| Compound | Space group | Case | lab value | Functional | Remark | Volume per atom [Å3/atom] |
|---|---|---|---|---|---|---|
| Y2(SO4)3 | R-3c | - | Y2(SO4)3 (Pbcn): volume 15.91 Å³/atom (diffraction) | r2SCAN meta-GGA | - | 17.1 |
| β-MgMoO4 | C2/m | - | volume 13.23 Å³/atom (293 K, diffraction) | r2SCAN meta-GGA | - | 13.4 |
| La16Ni8O33 (lanthanum nickel oxide) | No. 82 | - | - | r2SCAN meta-GGA | - | 13.3 |
| Cr0.25Ti0.75N | No. 225 | random mixed crystal | - | r2SCAN meta-GGA | - | 9.3 |
| Tl2TaCl6 (thallium tantalum chloride) | No. 12 | - | - | r²SCAN+rVV10 | - | 26.2 |
| (As0.7335Sb0.2665)2Te3 | No. 166 | random mixed crystal | - | r²SCAN+rVV10 | - | 29.9 |
| Ti0.25V0.75Al3 | No. 139 | random mixed crystal | - | r2SCAN meta-GGA | - | 14.7 |
| CdSn(As0.75P0.25)2 | No. 122 | random mixed crystal | - | r²SCAN+rVV10 | - | 27.2 |
| Sn0.25Pt0.75O2 | No. 136 | random mixed crystal | - | r2SCAN meta-GGA | The cell didn't keep the structure that is given, since the atoms of one kind of site moved 0.23 Å together, so its values are those of a distorted form | 11.1 |
| (Cu0.95In0.05)2O | No. 224 | random mixed crystal | - | r2SCAN meta-GGA | The cell didn't keep the structure that is given, since its atoms moved up to 1.3 Å from their sites, so its values are those of a distorted form | 13.0 |
| Zn(V0.25Fe0.75)2O4 | No. 227 | random mixed crystal | - | r²SCAN+U | - | 10.7 |
| Tl2CuCl2F2 | No. 64 | - | - | r²SCAN+rVV10 | - | 21.1 |
| mullite-type Bi2Ga4O9 | - | - | volume 12.96 Å³/atom (diffraction) | r2SCAN meta-GGA | - | 13.0 |
| Ge(Se0.75S0.25)2 | No. 43 | random mixed crystal | - | r²SCAN+rVV10 | - | 28.2 |
| SrIr2P2 (strontium iridium phosphide) | No. 154 | - | - | r2SCAN meta-GGA | - | 18.6 |
| Ge0.738Si0.262O2 | P42/mnm | random alloy | - | r2SCAN meta-GGA | - | 8.9 |
| ordered Mg0.5Zn0.5Se | No. 31 | - | - | r²SCAN+rVV10 | - | 24.2 |
| BaFe1.5Ir0.5P2 | I4/mmm | random alloy | - | r2SCAN meta-GGA | - | 19.3 |
| Mo0.103W0.897S2 | No. 160 | random mixed crystal | - | r²SCAN+rVV10 | - | 18.1 |
| Hf5NbC6 (hafnium niobium carbide) | No. 12 | - | - | r2SCAN meta-GGA | - | 12.2 |
| CdSn(As0.375P0.625)2 | No. 122 | random mixed crystal | - | r²SCAN+rVV10 | - | 26.2 |
| TaVC | P-3m1 | random alloy | - | r2SCAN meta-GGA | - | 12.4 |
| Y0.667In5.333WO12 | R-3 | random alloy | - | r2SCAN meta-GGA | - | 12.5 |
| V1.5In0.5O3 | C2/c | random alloy | - | r²SCAN+U | - | 10.8 |